PBEsol run on Sr₂FeO₃Cl (space group No. 129) (remark: doubtful) finished: density of states within about 0.4 eV of the Fermi level = 0.281 states/eV per atom, spin polarisation near the Fermi level = -57.49 %
PBEsol run on LaMnSi (space group No. 129) finished: density of states within about 0.4 eV of the Fermi level = 0.865 states/eV per atom, spin polarisation near the Fermi level = -46.11 %, largest spin moment on one atom = 1.722 μB; vs measured: ordered moment 3.27 μB (powder, for Mn, 1.4 K, neutron diffraction)
LDA run on platinum diarsenide (space group No. 164) finished: density of states within about 0.4 eV of the Fermi level = 0.427 states/eV per atom
AM05 run on Nb2CN (space group Pmm2), neutral C-on-N antisite, 32-atom cell finished: density of states within about 0.4 eV of the Fermi level = 0.541 states/eV per atom
LDA run on NaBi (space group P4/mmm) (remark: doubtful) finished: density of states within about 0.4 eV of the Fermi level = 0.404 states/eV per atom
r2SCAN run on Sn₆C₅Ge (space group No. 156), point defect P_Sn (site 2 of 6), sublattice concentration 1/18 finished: density of states within about 0.4 eV of the Fermi level = 0.135 states/eV per atom
MS2 run on BaFe₂Al₉ (space group No. 191), point defect V_Fe×, 24-atom supercell finished: density of states within about 0.4 eV of the Fermi level = 0.367 states/eV per atom
LAK run on NbSiC₂ (space group No. 160) finished: density of states within about 0.4 eV of the Fermi level = 0.373 states/eV per atom
rSCAN run on cubic Laves phase ZrV₂, point defect Hᵢ×, 24-atom supercell (remark: doubtful) finished: density of states within about 0.4 eV of the Fermi level = 1.612 states/eV per atom
WC run on Ag₃Pd (space group No. 221) finished: density of states within about 0.4 eV of the Fermi level = 0.294 states/eV per atom
LDA run on Ga4Bi3Sb (space group I4mm) finished: density of states within about 0.4 eV of the Fermi level = 0.328 states/eV per atom, energy of mixing from GaBi and GaSb in the P4/nmm structure = 2.045 meV/atom
LDA run on HfNbS₄ (space group No. 164), point defect V_S× (next to 3 Hf), 24-atom supercell finished: density of states within about 0.4 eV of the Fermi level = 0.547 states/eV per atom
r2SCAN run on GeSi2C2Sn (space group I-4m2), neutral C vacancy, 30-atom cell finished: density of states within about 0.4 eV of the Fermi level = 0.178 states/eV per atom
PBEsol run on rocksalt zirconium(IV) carbide (space group No. 225), point defect V_Zr×, 54-atom supercell finished: density of states within about 0.4 eV of the Fermi level = 0.232 states/eV per atom
PBEsol run on Hf₆ZrC₇ (space group No. 166) finished: density of states within about 0.4 eV of the Fermi level = 0.153 states/eV per atom
PBEsol run on SnSiGe₂ (space group No. 156), point defect V_Sn×, 36-atom supercell finished: density of states within about 0.4 eV of the Fermi level = 0.205 states/eV per atom